Cs2NaYH6 (Fm-3m, No. 225); r²SCAN; formation energy per atom -0.4 eV atom⁻¹
Ca6HfO8(311) surface (Fm-3m, No. 225); r²SCAN; surface energy 1.5 J m-2
Mg8InTe6Se3 (P1, No. 1); HSEsol; formation energy per atom -1.0 eV atom⁻¹
B4O3N2(023) surface (Cm, No. 8); r²SCAN; surface energy 1.8 J m-2
TiTa2N3 (P63/mmc), (10-12) surface; r²SCAN; work function Φ 4.5 eV
Cs4KVWO4F8 (Pmm2, No. 25); r²SCAN; volumetric mass density 4.54 g/cm^3; ΔE vs. competing phases 23 meV atom⁻¹; cohesive energy 4.72 eV atom⁻¹
Sr8ON4(100) surface (F-43m, No. 216); r2SCAN+rVV10; surface energy 0.6 J m-2
Mg3In2Ge3Te9 (P3m1), (0001) surface; r2SCAN+rVV10; surface energy 0.2 J m-2
CaTiTeO6 (P312, No. 149); r2SCAN+U, scaled to measurement; r2SCAN+U-derived photon energy of Mn(II) emission 2.39 eV
MnSbS2Br (C2/m, No. 12); r2SCAN+U+rVV10; magnetic moment 0.0 μB/atom
BiCoO3 (R3c); r²SCAN; volume 11 Å3/atom
MnCrN2 (P4/mmm); r²SCAN; formation energy per atom -0.7 eV atom⁻¹
Zr16Au17In15 (I-43m); r²SCAN; volume 22 Å3/atom
hafnium silicon selenide (HfSiSe) (P4/nmm, No. 129); r²SCAN; volume 19 Å3/atom [experiment: volume 18.27 Å³/atom (diffraction)]
pyrochlore lanthanum hafnate (Fd-3m, No. 227); HSEsol; calculated minimum direct band gap 5.85 eV; calculated band gap including spin-orbit coupling 5.77 eV; volumetric mass density 8.14 g/cm^3; ΔE vs. competing phases -69 meV atom⁻¹ [experiment: density 7.84 g/cm³ (pyrochlore); La2Hf2O7 (Fd-3m): band gap 5.6 eV (film, photoconductivity)]
Zn3In2GaAs3Te3 (Pmm2, No. 25); r2SCAN+rVV10; modulus of elasticity in shear 29 GPa; Young's modulus of elasticity 74 GPa